Compound; Space group; Method; Remark; Formation energy [eV/atom]; experimental value
BaMgAuSiGe; C222₁; PET-MAD-S 1.6 (machine-learned potential); -; -0.56; -
wollastonite-type CaGeO₃; -; r2SCAN+rVV10; doubtful: it includes the strain energy of another functional's geometry; -2.57; formation enthalpy = -1280 kJ/mol (298 K, thermochemical tables)
Co3AgCu3; P63mc; MACE-MPA-0 (machine-learned potential); -; 0.20; -
MgPtO₃; R3c; BEEF-vdW; doubtful: it includes the strain energy of another functional's geometry; -1.43; -
AgIn₄; I4/m; OFR2; doubtful: it includes the strain energy of another functional's geometry; 0.04; -
Cd4Zn3HgSe4Te4; Cm; MACE-MPA-0+D3(BJ) (machine-learned potential); -; -0.39; -
ordered La₂Br₂.₅Cl₀.₅; C2/m; PBEsol; -; -1.83; -
A15 Mo₃Ge; -; PBEsol; -; -0.20; formation enthalpy = -21 kJ/mol
W₃Cr; Fm3̄m; vdW-DF-cx; doubtful: it includes the strain energy of another functional's geometry; 0.06; -
Ba₂Ca₃Ag₂; C2/m; HSE06; doubtful: it includes the strain energy of another functional's geometry; -0.15; -
ordered CsSrP₀.₅As₀.₅; P4mm; TPSS; doubtful: it includes the strain energy of another functional's geometry; -0.83; -
La2W3O12; C2/c; BEEF-vdW; doubtful: it includes the strain energy of another functional's geometry; -2.71; formation enthalpy = -4540 kJ/mol
TaW₂S₅Se; Cm; rSCAN; doubtful: it includes the strain energy of another functional's geometry; -0.98; -
Ti₂Cr₂CuTe₈; Imm2; SevenNet-l3i5 (machine-learned potential); -; -0.44; -
Y₃Sc₂AlN₆; C2/m; r2SCAN; -; -1.80; -
Cu₃Au₅In; Imm2; PBEsol; -; -0.05; -
ordered MoSe₀.₅Te₁.₅; Pm; r2SCAN+rVV10+SOC; doubtful: it includes the strain energy of another functional's geometry; -0.39; -
In₃Al₃As₂Sb₄; Cm; r2SCAN+SOC; -; -0.28; -
AsTe₂; P3̄m1; r2SCAN; -; 0.10; -
Ga₆NP₃As₂; Pm; PBEsol; -; -0.29; -
Nb4W3Mo2; P-3m1; r2SCAN; -; -0.10; -
Ca₂ZrSnP₄; P2/m; HSE06; doubtful: it includes the strain energy of another functional's geometry; -0.90; -
Co₃PdNi; Cmcm; MS-B86bl; doubtful: it includes the strain energy of another functional's geometry; 0.03; -
Sc5SiSe4; I4/m; HSE06; -; -1.64; -
Ti₆Al₂O; P3̄m1; vdW-DF-C09; doubtful: it includes the strain energy of another functional's geometry; -0.93; -
La2PtAs2; P63/mmc; r2SCAN+D3(BJ)-ATM+SOC; doubtful: it includes the strain energy of another functional's geometry; -1.61; -
TaTeSe3; Ama2; r2SCAN; -; -0.49; -
ordered Ba₂.₅Sr₀.₅TaN₃; Amm2; PET-MAD-S 1.6+D3(BJ) (machine-learned potential); -; -1.05; -
RbSnCl₃; P2₁/m; r2SCAN+D3(BJ)-ATM; -; -1.67; -
IrIBr2; C2; rev-vdW-DF2; -; -0.48; -
Ti₃TaRu₄; P4/mmm; BEEF-vdW; doubtful: it includes the strain energy of another functional's geometry; -0.65; -
ZrTiTa₃Si₄; P2₁; r2SCAN+SOC; doubtful: it includes the strain energy of another functional's geometry; -0.78; -